DFT results

With PBEsol, we obtain for Co₃Ni₄Sn₄ [P3m1, trigonal] a D_calc of 9.513 g/cc, an average nearest-neighbor distance ⟨d_NN⟩ of 2.477 Å, a unit cell dimension a of 4.184 Å, a lattice parameter c of 10.20 Å and a mean first-shell distance ⟨R⟩ for the Sn site of 2.645 Å.
With PBEsol, we obtain for Cs₂PdF₆ [Fm3̄m, cubic] a D_calc of 4.520 g/cc, an average nearest-neighbor distance ⟨d_NN⟩ of 2.200 Å, a unit cell dimension a of 8.940 Å and a mean first-shell distance ⟨R⟩ for the F site of 1.921 Å. Measurements on Cs2PdF6 (Fm-3m) find a = 9.01 Å (cubic).
With r2SCAN+D3(BJ), we obtain for moschelite (HgI) a D_calc of 7.595 g/cc, an average nearest-neighbor distance ⟨d_NN⟩ of 2.697 Å, a unit cell dimension a of 4.933 Å, a lattice parameter c of 11.77 Å and a mean first-shell distance ⟨R⟩ for the I site of 2.768 Å. Measurements on it find a density of 7.7 g/cm³ (tetragonal, X-ray density) and a = 4.92, c = 11.6 Å (moschelite).
With PBEsol, we obtain for BaReO3 [P63/mmc] a D_calc of 8.369 g/cc, an average nearest-neighbor distance ⟨d_NN⟩ of 2.174 Å, a unit cell dimension a of 5.671 Å, a lattice parameter c of 5.293 Å and an average Re-site bond length (6 nearest neighbors) of 2.008 Å.
Calculations on Cu2PI [P3m1] with PBE+D3(BJ) yield a D_calc of 5.557 g/cc, an average nearest-neighbor distance ⟨d_NN⟩ of 2.300 Å, a unit cell dimension a of 3.758 Å and a mean first-shell distance ⟨R⟩ for the Cu site of 2.257 Å.
Calculations on RuCoNiGe₆ [C2/m, monoclinic] with PBEsol yield a D_calc of 7.830 g/cc, an average nearest-neighbor distance ⟨d_NN⟩ of 2.441 Å, a unit cell dimension a of 6.967 Å, a unit cell dimension b of 12.12 Å, a lattice parameter c of 6.985 Å and a lattice angle β of the conventional cell of 109.7 deg.
Calculations on Th₂Ag [I4/mcm, tetragonal] with r2SCAN yield a D_calc of 11.29 g/cc, an average nearest-neighbor distance ⟨d_NN⟩ of 3.119 Å, a unit cell dimension a of 7.610 Å, a lattice parameter c of 5.810 Å and an average Ag-site bond length (10 nearest neighbors) of 3.161 Å. In experiments on Th2Ag (I4/mcm), a = 7.56, c = 5.84 Å (CuAl2 type).
Calculations on MoTa₃Co₈ [P3m1, trigonal] with LDA yield a D_calc of 13.06 g/cc, an average nearest-neighbor distance ⟨d_NN⟩ of 2.436 Å, a unit cell dimension a of 4.640 Å, a lattice parameter c of 7.570 Å and an average Mo-site bond length (16 nearest neighbors) of 2.741 Å.
With PBE+D3(BJ), we obtain for TaMo3S4Se4 [P3m1] a D_calc of 6.697 g/cc, an average nearest-neighbor distance ⟨d_NN⟩ of 2.470 Å, a unit cell dimension a of 3.250 Å, a lattice parameter c of 24.74 Å and an average Mo-site bond length (6 nearest neighbors) of 2.472 Å.
Calculations on YGa₄N₅ [Immm, orthorhombic] with PBE yield a D_calc of 6.678 g/cc, an average nearest-neighbor distance ⟨d_NN⟩ of 2.119 Å, a unit cell dimension a of 3.094 Å, a unit cell dimension b of 4.561 Å, a lattice parameter c of 15.43 Å and an average Ga-site bond length (6 nearest neighbors) of 2.194 Å.
With PBEsol, we obtain for CaHfLi2Sn4 [P4/mmm] a D_calc of 6.692 g/cc, an average nearest-neighbor distance ⟨d_NN⟩ of 3.072 Å, a unit cell dimension a of 4.508 Å, a lattice parameter c of 8.635 Å and an average Li-site bond length (12 nearest neighbors) of 3.144 Å.
With PBEsol, we obtain for Ta₂W₂CN₃ [Cm, monoclinic] a D_calc of 13.13 g/cc, an average nearest-neighbor distance ⟨d_NN⟩ of 1.965 Å, a unit cell dimension a of 13.12 Å, a unit cell dimension b of 3.102 Å, a lattice parameter c of 5.273 Å and a lattice angle β of the conventional cell of 112.6 deg.
With PBEsol, we obtain for AgAlS₂ [P3m1, trigonal] a D_calc of 4.625 g/cc, an average nearest-neighbor distance ⟨d_NN⟩ of 2.397 Å, a unit cell dimension a of 3.495 Å, a lattice parameter c of 6.753 Å and a shortest Ag nearest-neighbor distance of 2.389 Å. In the lab, it shows a = 3.5, c = 6.84 Å (diffraction). In the lab, AgAlS2 (chalcopyrite, I-42d) shows a density of 3.94 g/cm³.
With PBEsol, we obtain for TeMoO₆ [P4mm, tetragonal] a D_calc of 4.854 g/cc, an average nearest-neighbor distance ⟨d_NN⟩ of 1.850 Å, a unit cell dimension a of 5.331 Å and an average Te-site bond length (5 nearest neighbors) of 1.903 Å.
With PBEsol, we obtain for LiHg₂ [P6/mmm, hexagonal] a D_calc of 10.87 g/cc, an average nearest-neighbor distance ⟨d_NN⟩ of 2.886 Å, a unit cell dimension a of 4.867 Å, a lattice parameter c of 3.039 Å and an average Li-site bond length (14 nearest neighbors) of 3.172 Å.
With PBE, we obtain for ordered Mg₀.₅Zn₀.₅Se [R3̄m, rhombohedral] a D_calc of 5.100 g/cc, an average nearest-neighbor distance ⟨d_NN⟩ of 2.707 Å, a unit cell dimension a of 3.850 Å, a lattice parameter c of 18.84 Å and a shortest Zn nearest-neighbor distance of 2.693 Å.